Simulation summary

DFT-PBE run on WC-type ZrTe, -2.4% uniaxial strain along [0001] finished: DOS near E_F (about ±0.2 eV) = 0.176 states/eV per atom, Fermi-surface average of v_F = 2.829 10⁵ m/s, energy difference ΔE with respect to the unstrained lattice = 5.598 meV atom⁻¹, uniaxial stress (tension positive) = -2.980 GPa
DFT-r2SCAN run on rock-salt ScBi finished: DOS near E_F (about ±0.2 eV) = 0.154 states/eV per atom, Fermi-surface average of v_F = 6.558 10⁵ m/s
AM05 run on YB₆ (space group Pm3̄m), at 5 GPa finished: DOS near E_F (about ±0.2 eV) = 0.118 states/eV per atom
DFT-r2SCAN run on NiPtAl (space group I4mm) finished: DOS near E_F (about ±0.2 eV) = 0.421 states/eV per atom, Fermi-surface average of v_F = 5.484 10⁵ m/s, polarization-averaged intraband plasma energy = 5.854 eV, free-carrier plasma energy in the ab plane = 5.782 eV, Drude plasma energy ħω_p along the c axis = 5.995 eV, orientation-averaged ρλ product = 9.639 10⁻¹⁶ Ω m²
DFT-r2SCAN run on B19 MoPt, +1.5% biaxial strain in the (010) plane finished: DOS near E_F (about ±0.2 eV) = 0.616 states/eV per atom, Fermi-surface average of v_F = 4.327 10⁵ m/s, polarization-averaged intraband plasma energy = 5.300 eV, orientation-averaged ρλ product = 10.02 10⁻¹⁶ Ω m², energy difference ΔE with respect to the unstrained lattice = 13.09 meV atom⁻¹, ⟨σ_∥⟩ (tension positive) = 9.063 GPa
DFT (LDA) run on MoSi2-type Ti2Pd (space group I4/mmm) finished: DOS near E_F (about ±0.2 eV) = 0.614 states/eV per atom, Fermi-surface average of v_F = 4.150 10⁵ m/s
DFT-r2SCAN run on TiNbCN (space group P4/mmm) finished: DOS near E_F (about ±0.2 eV) = 0.357 states/eV per atom, Fermi-surface average of v_F = 7.749 10⁵ m/s, G_H = 200.0 GPa, aggregate Young's modulus Y (VRH) = 491.3 GPa, C11 = 549.6 GPa, C12 = 214.7 GPa; vs experiment: TiNbCN (alloy, Fm-3m): Young's modulus 460 GPa (sound velocity)
DFT-PBEsol run on MoRhCo2 (space group P4/mmm) finished: DOS near E_F (about ±0.2 eV) = 0.829 states/eV per atom, Fermi-surface average of v_F = 2.862 10⁵ m/s, spin polarization near the Fermi level = 4.13 %, maximum atom-resolved spin moment = 0.357 μ_B
optB88-vdW run on Be (space group P6₃/mmc), +2.4% uniaxial strain along [0001] finished: DOS near E_F (about ±0.2 eV) = 0.056 states/eV per atom, polarization-averaged intraband plasma energy = 5.244 eV, free-carrier plasma energy in the ab plane = 5.591 eV, Drude plasma energy ħω_p along the c axis = 4.470 eV, orientation-averaged ρλ product = 22.29 10⁻¹⁶ Ω m², in-plane ρλ product = 20.17 10⁻¹⁶ Ω m²
DFT-PBE run on Ti2TaNbC4 (space group P4/mmm) finished: DOS near E_F (about ±0.2 eV) = 0.317 states/eV per atom
DFT-PBEsol run on Hf4CN2 (space group I4/mmm) finished: DOS near E_F (about ±0.2 eV) = 0.467 states/eV per atom, G_H = 124.4 GPa, aggregate Young's modulus Y (VRH) = 315.7 GPa, C11 = 427.8 GPa, C12 = 159.7 GPa, C13 = 121.6 GPa
DFT-PBE run on TaWN2 (space group Imm2) finished: DOS near E_F (about ±0.2 eV) = 0.343 states/eV per atom, Fermi-surface average of v_F = 5.521 10⁵ m/s